Computed values

Within optPBE-vdW, TaCuPtPd (space group I-4m2, No. 119) is found to have a mean density of states in a window of roughly ±0.2 eV centred on EF of 0.937 states/eV per atom and a mean Fermi speed of 2.304 10⁵ m/s.

Si2CSn (space group Fmm2, No. 42) ((010) biaxial strain, ε = -3%) was studied in PET-OMAD-S (machine-learned potential), where its lowest zone-centre optic mode frequency (negative when imaginary) equals 137.1 cm-1.

VW3 (space group Immm, No. 71) was studied in r2SCAN+D3(BJ), where its mean density of states in a window of roughly ±0.2 eV centred on EF equals 0.390 states/eV per atom, its mean Fermi speed equals 7.211 10⁵ m/s, its unscreened plasma energy averaged over polarisation directions equals 6.655 eV, its direction-averaged ρλ equals 9.864 10⁻¹⁶ Ω m² and its energy relative to the Fm-3m phase equals 6.29 meV atom⁻¹.

Within DFT (PBEsol), Fr3YF6 (space group I4/m, No. 87) is found to have a CBM effective mass of 0.40 mₑ.

Y6N3S2O (space group C2/m, No. 12) was studied in DFT (PBEsol) (remark: without LO-TO splitting), where its ω_max(Γ) equals 442 cm-1.

Within r2SCAN meta-GGA, ScInS2 (space group P6_3/mmc, No. 194) ((0001) biaxial strain, ε = -1.5%) is found to have an atomic volume of 22 A^3/atom.

Within r2SCAN+SOC, NbZr3Ti2N6 (space group P-3m1) is found to have a formation energy of -1.8 eV per atom.

ordered In0.5Ga0.5SeI (space group Cm, No. 8) ((010) biaxial strain, ε = -0.75%) was studied in DFT-LDA (remark: without LO-TO splitting), where its ω_max(Γ) equals 259 cm-1.

NaAuO2 (space group C2/m) was studied in DFT (PBEsol), where its lowest zone-centre optic mode frequency (negative when imaginary) equals 110.9 cm-1, its κl,avg (300 K) equals 15.63 W/m·K and its κl,avg (300 K, no isotope scattering) equals 15.64 W/m·K.

Within PET-OMAD-S (machine-learned potential), Cs3RbNa2Sb2 (space group P3m1) is found to have a C44 of 7.17 GPa, a Poisson's ratio νH in the Hill approximation of 0.248, a speed of sound (longitudinal, polycrystalline) of 2.402 km s⁻¹, an isotropic aggregate VS of 1.390 km s⁻¹ and a Debye temperature from elastic wave velocities of 131.4 K.

ordered Mg0.2Zn0.8Se (space group R3m, No. 160) was studied in HSE06 hybrid DFT, where its theoretical band gap Eg equals 2.5 eV.

SnO2 (space group Ibam) (at 6 GPa) was studied in HSE06+D3, where its atomic volume equals 13 A^3/atom. Experiment gives SnO2 (P42/mnm) at ambient pressure a volume of 11.91 Å³/atom (diffraction).

NaAgSe (space group Cmme, No. 67) was studied in HSE06 hybrid DFT, where its CBM effective mass equals 0.40 mₑ.

Within SevenNet-0 (machine-learned potential), MgLaScCd (space group F-43m, No. 216) (uniaxial strain ε = +2% along [100]) is found to have a lowest zone-centre optic mode frequency (negative when imaginary) of 73.97 cm-1.

Within optB88-vdW, RbGeSbBr6 (space group P312, No. 149) (uniaxial strain ε = +1% along [0001]) (remark: doubtful: it relaxed to a cell whose proportions differ from the given one's by over 8%) is found to have a strain energy per atom of 0.104 meV atom⁻¹ and an applied uniaxial stress (σ > 0 for tension) of 0.092 GPa.

Within HSE06 hybrid DFT, Y2NiAg (space group Amm2) (+2.25% shear strain between [001] and [100]) is found to have a mean density of states in a window of roughly ±0.2 eV centred on EF of 0.522 states/eV per atom, a mean Fermi speed of 4.940 10⁵ m/s, a strain energy per atom of 0.964 meV atom⁻¹ and a tangential stress of 0.592 GPa.